Computed values

When the magnesium zinc selenide MgZnSe2 (space group P3m1, no. 156) is calculated with DFT-HSE06, the calculated band gap is 2.8 eV. We ran rSCAN on In3Ga2As4Sb (space group R3m, no. 160) (external pressure of 4.5 GPa) and found that its calculated band gap is 0.0 eV. When the gold bismuth tungsten oxide AuBiW2O8 (space group P-1, no. 2) is calculated with HSEsol, the calculated band gap is 3.0 eV. We ran OFR2 on Ti4InGeC2 (space group P-6m2, no. 187) and found that its calculated band gap is 0.0 eV. We ran DFT-HSE06 on the Sr-Au-Zn compound SrAu2Zn2 (space group I4/mmm, no. 139) and found that its calculated band gap is 0.0 eV. When the Mg-Cu-Ga compound MgCuGa (space group P-62m, no. 189) (at the lattice parameters of MgCuAl) is calculated with HSEsol+SOC, the calculated band gap is 0.0 eV. When the Ta-Mn compound Ta5Mn (space group P4/mmm, no. 123) is calculated with HSEsol, the calculated band gap is 0.0 eV. When the cadmium arsenide CdAs2 (space group I4_122, no. 98) is calculated with r²SCAN50, the calculated band gap is 3.2 eV. In experiments on CdAs2 (I4122), the band gap is 1.0 eV (approximate value, crystalline). When the Sc-Pd-Mg compound Sc3Pd2Mg (space group P4/mmm, no. 123) (at the lattice parameters of Sc3Pd2Zn) is calculated with DFT-HSE06, the calculated band gap is 0.0 eV. We ran DFT-PBEsol on SiGe (space group R-3m, no. 166) and found that its calculated band gap is 0.2 eV. Experimentally, Si0.5Ge0.5 (alloy, amorphous) has an optical gap of 1.45 eV (film, hydrogenated a-Si,Ge:H, about 50 at.% Ge, glow discharge, Tauc plot). When the Ni-In compound Ni3In (space group Pm-3m, no. 221) (+1.2% [001] uniaxial strain) is calculated with DFT-HSE06, the calculated band gap is 0.0 eV. Experiment gives unstrained Ni3In (P63/mmc) a band gap of 0 eV (a metal, no gap). We ran DFT-r2SCAN on Cu2GeSSe2 (space group Imm2, no. 44) and found that its calculated band gap is 0.0 eV. We ran HSE06+D3(BJ) on GeS2 (space group P42/nmc) and found that its calculated band gap is 2.4 eV. Experiment gives GeS2 (amorphous) an optical gap of 3.07 eV. When Li3BrICl (space group Cc, no. 9) (under biaxial strain of +1.5% in the (100) plane, other dimensions fixed) is calculated with DFT-PBEsol, the calculated band gap is 4.3 eV. When the indium gallium phosphide InGa2P3 (space group Pmm2, no. 25) is calculated with DFT-HSE06, the calculated band gap is 2.0 eV. We ran RS-DDH on Ba2SrLa3N3O3 (space group Cm, no. 8) and found that its calculated band gap is 2.5 eV.